Calculated properties

| formula | space group | case | experiment | functional | remark | result |
|---|---|---|---|---|---|---|
| Kr | Fm3̄m | pressure: 8 GPa | Kr (solid, Fm-3m) at ambient pressure: band gap 11.7 eV (20 K, optical absorption) | RS-DDH+SOC | - | computed minimum direct energy gap 10.82 eV |
| LuGaB₂O₆ | R3̄ | - | - | r2SCAN | - | me* 0.58 mₑ |
| VRu | Imma | - | VRu (Pm-3m): volume 13.50 Å³/atom (diffraction) | PBEsol | - | mean atomic volume 13.1 Å³ per atom |
| C2Cl4N3Sb | Cmcm | - | - | rVV10 | without LO-TO splitting | highest-frequency Γ mode without LO–TO splitting 1476 1/cm |
| Cu₃Ag₂Sn | Amm2 | uniaxially strained by +3.6% along [100], zero transverse strain | - | PBEsol | - | computed band-gap energy 0.00 eV |
| FeCo2Al3 | I4/mmm | - | - | HSE06 | - | ΔHf -0.28 eV/atom |
| NaTlZn2P2 | P-3m1 | - | - | r2SCAN | - | computed minimum direct energy gap 1.678 eV |
| Li₂CdGeS₄ | I4̄2m | - | - | PET-MAD-S 1.6 (machine-learned potential) | - | elastic constant C44 24.61 GPa; Poisson's ratio (Voigt–Reuss–Hill average) 0.306; longitudinal sound velocity vl (polycrystalline) 4.667 km s⁻¹; transverse sound velocity vt of the polycrystalline aggregate 2.465 km s⁻¹; Debye characteristic temperature from elastic data 296.7 K |
| FeCoAl₂ | P4/mmm | - | - | SevenNet-0 (machine-learned potential) | - | elastic constant C44 121.5 GPa; Poisson's ratio (Voigt–Reuss–Hill average) 0.310; longitudinal sound velocity vl (polycrystalline) 7.166 km s⁻¹; transverse sound velocity vt of the polycrystalline aggregate 3.762 km s⁻¹; Debye characteristic temperature from elastic data 551.6 K |
| LaYSn₂Sb₂O₁₂ | P31m | (0001)-plane biaxial strain: +0.75% | - | r²SCAN0 | - | computed minimum direct energy gap 4.635 eV |
| 4H-SnS₂ | P6₃mc | +1% [112̄0] uniaxial strain | unstrained SnS2 (CdI2 type, P-3m1): smallest direct gap 2.88 eV (single crystal, forbidden direct transitions, optical absorption) | mTASK | - | computed minimum direct energy gap 2.716 eV |
| Hf₃S₅Te | P3m1 | (0001) biaxial strain, ε∥ = +3.6%, ε⊥ = 0 | - | HSEsol | - | computed minimum direct energy gap 0.718 eV |
| Ag₂S₃ | R3̄m | pressure: 2.5 GPa | - | HSE06+D3(BJ) | - | DOS within ~0.2 eV of EF 0.273 states/eV per atom |
| Na₂PtC₆N₆ | P3̄1m | (0001)-plane biaxial strain: +1.5% | - | PET-OMAD-S (machine-learned potential) | - | mean atomic volume 17.6 Å³ per atom |
| Hf₂TaSi₂ | P4/mbm | - | - | LAK | - | DOS within ~0.2 eV of EF 0.319 states/eV per atom |
| MoIrCu₄ | F4̄3m | - | - | r2SCAN | - | DOS within ~0.2 eV of EF 0.732 states/eV per atom; isotropic shear modulus μ (Hill approximation) 93.00 GPa; isotropic Young's modulus in the Voigt–Reuss–Hill (VRH) scheme 246.4 GPa; elastic constant C11 378.2 GPa; elastic constant C12 162.2 GPa; elastic constant C44 84.16 GPa |